Calculated properties

compound	space group	system	experiment	method	remark	result
Hf₂SnS₅Se	#156	+3% (0001) biaxial strain	-	rev-vdW-DF2	-	cell volume per atom 23.7 Å³/atom
MoCr3	Cmcm	-	-	DFT-PBEsol	-	formation energy per atom 0.07 eV atom⁻¹
hexagonal trinickel nitride	-	-3% [112̄0] uniaxial strain	-	DFT-PBEsol	-	D(E) averaged from about 0.2 eV below to about 0.2 eV above E_F 0.588 states/eV per atom; strain energy 5.576 meV per atom; longitudinal stress in uniaxial tension (+) or compression (−) -6.137 GPa
In₆WO₁₂	#148	-	-	DFT-r2SCAN	-	formation energy per atom -1.96 eV atom⁻¹
C₆H₅BrN₂	#2	at a pressure of 1 GPa	-	r2SCAN+D4	doubtful	directionally averaged hole effective mass (harmonic mean) 5.118 m₀
NaRhS₂	#160	-	-	DFT-r2SCAN	-	compression modulus 75 GPa
Zr₃Pd₄P₄	#121	-	-	DFT-PBEsol	-	cell volume per atom 16.9 Å³/atom
MgTiSi₂O₇	#5	-	-	DFT-r2SCAN	doubtful	directionally averaged hole effective mass (harmonic mean) 2.145 m₀
potassium hexafluorobismuthate(V)	#148	-	-	DFT-r2SCAN	-	Hill shear modulus 12.51 GPa; E_Hill 31.56 GPa; elastic constant C11 46.61 GPa; elastic constant C12 16.30 GPa; elastic constant C13 7.40 GPa
ScTe2	Immm	+1% uniaxial strain along [010]	-	DFT-r2SCAN	-	D(E) averaged from about 0.2 eV below to about 0.2 eV above E_F 0.310 states/eV per atom; longitudinal stress in uniaxial tension (+) or compression (−) 0.990 GPa
Fe₄CoGa₅	#123	(001) in-plane biaxial strain of +2%, no out-of-plane cell relaxation	-	BEEF-vdW	-	magnetic moment 0.26 Bohr magnetons per atom
LiMg₂La	#225	-	-	SevenNet-0 (machine-learned potential)	-	compression modulus 30 GPa
NbMoF₆	#225	-	-	WC	doubtful: it includes the strain energy of another functional's geometry	formation energy per atom -2.42 eV atom⁻¹
Pd₂CuIn	#225	-	-	PBEsol+DMFT	-	max. long-lived d moment (PM state) 0.004 μB; largest instantaneous d-electron local moment 0.649 μB; effective mass enhancement 1.014
platinum	-	-	-	DFT (LDA)	-	D(E) averaged from about 0.2 eV below to about 0.2 eV above E_F 1.743 states/eV per atom; Fermi-surface average of v_F 4.410 10⁵ m/s
Y₄C₂SeS	#160	-	-	DFT-r2SCAN	-	lattice constant a 3.709 Å; unit-cell parameter c 79.49 Å; theoretical density 5.162 g cm⁻³; average nearest-neighbor distance 2.618 Å
C7H9NO2S	P1	-	-	rev-vdW-DF2	-	calculated energy band gap 4.16 eV
PuSi	Pm-3m	-	-	GAM	without LO-TO splitting	ω_max(Γ) 284 1/cm
Ag₄Au₅Mn	#10	-	-	PET-OMat-S (machine-learned potential)	not the ground state	cell volume per atom 17.6 Å³/atom
MnCr2SnSe6	R3	on the lattice of MnCr2GeSe6	-	DFT-r2SCAN	-	average nearest-neighbor distance 2.514 Å; average nearest-neighbor distance at the 6-coordinate Sn site 2.671 Å
Cs₂CoSeSF	#8	+1% [112̄0] uniaxial strain	-	DFT-PBEsol	doubtful: it relaxed to a cell whose proportions differ from the given one's by over 8%	directionally averaged hole effective mass (harmonic mean) 2.628 m₀; strain energy 0.479 meV per atom; longitudinal stress in uniaxial tension (+) or compression (−) 0.690 GPa
75R-SiC	R3m	-	SiC (F-43m): formation enthalpy -73.1 kJ/mol (give or take 0.033, at 298 K)	DFT-r2SCAN	-	formation energy per atom -0.36 eV atom⁻¹
Pd₂CoNiSb₈	#2	+1.5% (001) biaxial strain	-	DFT-r2SCAN	-	longest Sb bond length in the first coordination shell 2.864 Å; lattice strain Δd/d_0 of the (001) planes -1.129 %
Ca₂CrVO₆	#12	-	-	DFT-r2SCAN	doubtful	effective mass of electrons 0.92 m₀